EuB4O7 (Pmn21): theory against experiment

Volume
- expt.: 8.41 Å³/atom (diffraction)
- calculated, r2SCAN meta-GGA: 8.39 Å³/atom
- calculated, PBE+U: 8.67 Å³/atom